W2CoAl3 (R-3m, No. 166), -3% biaxial strain in the (0001) plane / DFT-PBEsol / calculated band gap: 0.00 eV
Tl2FeSe2 (Ibam) / DFT-HSE06 (remark: not the ground state) / calculated band gap: 0.71 eV
pyrite PtN2, +1% uniaxial strain along [001] / LAK / calculated band gap: 1.83 eV
Hf2FePdP2 (P-4m2) / MS1 / calculated band gap: 0.80 eV
P3Cl14Br (I4/m, No. 87) / HSE12s / calculated band gap: 2.85 eV
Cs4CrTe4 (I-42m, No. 121) / HSE03 / calculated band gap: 1.06 eV
AgBr3 (R-3m, No. 166) / DFT (LDA) / calculated band gap: 0.00 eV
Cd2Pd6B (Fm-3m, No. 225) / HSE03 / calculated band gap: 0.00 eV
Sc3In2Ga2N7 (R3m, No. 160) / HLE16 / calculated band gap: 1.88 eV
Pt10InPb (Pmmm) / DFT-HSE06 / calculated band gap: 0.00 eV
YGaO3 (Pm-3m, No. 221), on the lattice of LaGaO3 / DD-r2SCANH / calculated band gap: 4.78 eV
Li4Sr4As3P (Pm, No. 6), at 3 GPa / DFT-HSE06 / calculated band gap: 1.64 eV
Fe3Se4 (Fd-3m, No. 227) / DFT-PBEsol (remark: not the ground state) / calculated band gap: 0.00 eV [experiment: Fe3Se4 (C2/m): band gap = 0 eV (metallic, no gap)]
NaNbWO6 (P-421m, No. 113) / DFT-HSE06 / calculated band gap: 3.90 eV
Zn7Ni (Fm-3m) / DFT (LDA) / calculated band gap: 0.00 eV
BeHg2ZnTe4 (R3m) / vdW-DF2 / calculated band gap: 0.00 eV
AuCoS2 (R-3m, No. 166) / sX-LDA / calculated band gap: 1.40 eV
MgZrNi2 (P42/mmc) / AM05 / calculated band gap: 0.00 eV
CdAt2 (P63mc, No. 186) / RS-DDH / calculated band gap: 2.20 eV
Ir3Te2 (R32, No. 155) / mBEEF / calculated band gap: 0.00 eV
SrPbZn2O2S2 (P3m1, No. 156), +2.4% uniaxial strain along [11-20] / DFT-HSE06 / calculated band gap: 3.25 eV
Mg2Zn3SSe4 (R3m, No. 160) / DFT-HSE06 / calculated band gap: 2.74 eV
Na2NiCrF7 (Imma) / PBE0 / calculated band gap: 6.09 eV
scheelite YNbO4, at 2 GPa / DFT-HSE06 / calculated band gap: 5.57 eV [experiment: YNbO4 (C2/c) at ambient pressure: band gap = 4.1 eV]
Cr2OTeCl2 (Pmmn), at 1 GPa / DFT-PBEsol / calculated band gap: 0.00 eV
orthorhombic TiNiSi, +2.4% shear strain between [010] and [001] / DFT-r2SCAN / calculated band gap: 0.00 eV
CsKMg2BiSb (Aem2, No. 39), on the lattice of RbKMg2BiSb / GW (G₀W₀@r2SCAN) / calculated band gap: 1.60 eV
U3Si (I4/mcm, No. 140) / LAK / calculated band gap: 0.00 eV [experiment: band gap = 0 eV (metallic, no gap)]
C6Al2Cl10N2S4 (P-1, No. 2), at 0.5 GPa / rVV10 / calculated band gap: 0.76 eV
RbUO3Cl (P21/m, No. 11), +3% uniaxial strain along [100], other dimensions held / DFT-HSE06 / calculated band gap: 3.81 eV
Hf2NbAl (Cmcm, No. 63), -3% uniaxial strain along [001], other dimensions held / DFT-HSE06 / calculated band gap: 0.00 eV
Mn5Fe (Cm, No. 8) / DFT-PBEsol / calculated band gap: 0.00 eV